Ni2CuSn (Ama2), +1% biaxial strain in the (001) plane / PBE / volume: 13.7 Å³ per atom [experimental value: unstrained Ni2CuSn (Fm-3m): volume = 13.05 Å³/atom (diffraction)]
CO₂ (P4₂/mnm, #136), under 9 GPa / optB88-vdW / theoretical smallest direct gap: 1.700 eV
BiPtLu (P-43m, #215) / PET-OMAD-S (machine-learned potential) / bulk modulus: 87 GPa
Zn₃MgO₄ (Cm, #8), under biaxial strain of +2.4% in the (100) plane / PBEsol / lattice constant a: 11.60 Å / lattice constant b: 3.328 Å / lattice constant c: 5.736 Å / density: 4.908 g/cm³ / mean distance to the nearest neighbour: 1.983 Å / shortest distance from Zn to its first shell of neighbours: 1.974 Å
Mo₂Ta₂Ge₃Si₅ (Amm2, #38) / MACE-MPA-0 (machine-learned potential) (remark: without LO-TO splitting) / top optical phonon: 350 cm⁻¹
W₂SrBaO₈ (I-4, #82), under biaxial strain of +0.75% in the (001) plane / LDA / volume: 15.0 Å³ per atom
Gd₂NCl₂I (Pbcn, #60) / PBE+U / energy of formation: -2.19 eV per atom
wurtzite LiF (P6₃mc, #186), under biaxial strain of +2% in the (0001) plane / WC / volume: 10.1 Å³ per atom [experimental value: unstrained LiF (Fm-3m): volume = 8.17 Å³/atom (diffraction)]
SnSiO₄ (Pnc2, #30) / PBEsol / theoretical smallest direct gap: 2.460 eV
BiAg₂NaTe₄ (I-42m, #121) / PBEsol / density: 5.676 g/cm³ / mean distance to the nearest neighbour: 2.790 Å / lattice constant a: 6.837 Å / lattice constant c: 11.99 Å / mean distance from the Bi site to its 4 nearest neighbours: 2.884 Å
Ba2HfNbO6 (P4/mmm) / r2SCAN / energy of formation: -3.36 eV per atom
In₂S₂Se (P-3m1, #164) / rev-vdW-DF2 / volume: 27.5 Å³ per atom
Pb₂Na₃ (C2/m, #12), under +1.5% shear between [001] and [010] / LDA / energy relative to the unstrained cell: 0.244 meV/atom / shear stress: 0.176 GPa
SnSi₅C₆ (R3, #146), -0.75% [1-100] uniaxial strain / PBE / energy relative to the unstrained cell: 0.879 meV/atom / uniaxial stress, positive in tension: -3.108 GPa
PdNiSi₂ (Pmn2₁, #31) / PBE / energy of formation: -0.47 eV per atom
rock-salt RbI / rSCAN / volume: 50.8 Å³ per atom [experimental value: volume = 49.21 Å³/atom (diffraction)]
SiSn (P-3m1) / PBE / lattice constant a: 4.256 Å / lattice constant c: 21.31 Å / density: 4.374 g/cm³ / mean distance to the nearest neighbour: 2.573 Å / shortest distance from Sn to another atom: 2.615 Å
PtFeCo3Ni3 (P4mm) / PET-OMat-S (machine-learned potential) / elastic constant C44: 114.8 GPa / Poisson's ratio (Hill average): 0.303 / longitudinal speed of sound in a polycrystal: 5.263 km/s / transverse speed of sound in a polycrystal: 2.797 km/s / elastic Debye temperature: 411.1 K
Sn₂Pb₅S₅Se₂ (R3m, #160), under biaxial strain of +1.5% in the (10-10) plane / PBE / lattice constant c: 74.13 Å / density: 6.797 g/cm³ / mean distance to the nearest neighbour: 2.989 Å / shortest distance from S to its first shell of neighbours: 2.902 Å / longest distance from S to its first shell of neighbours: 3.044 Å / strain normal to the (10-10) plane: -1.268 %
Pb4TeSe3 (Pm-3m), -2.4% uniaxial strain along [111] / PBE (remark: without LO-TO splitting) / top optical phonon: 100 cm⁻¹
FeCSe₃ (R-3c, #167) / r2SCAN (remark: doubtful: it includes the strain energy of another functional's geometry) / energy of formation: 0.38 eV per atom
WNb₃Se₈ (Imm2, #44) / PBE+D3(BJ) / density: 7.267 g/cm³ / mean distance to the nearest neighbour: 2.570 Å / lattice constant a: 3.385 Å / lattice constant b: 25.20 Å / lattice constant c: 5.863 Å / mean distance from the Nb site to its 6 nearest neighbours: 2.588 Å
Al₃GaO₆ (R-3, #148) / r2SCAN / energy of formation: -2.91 eV per atom
MgZnSe2 (P63mc), +2.4% biaxial strain in the (0001) plane / PBE (remark: without LO-TO splitting) / top optical phonon: 303 cm⁻¹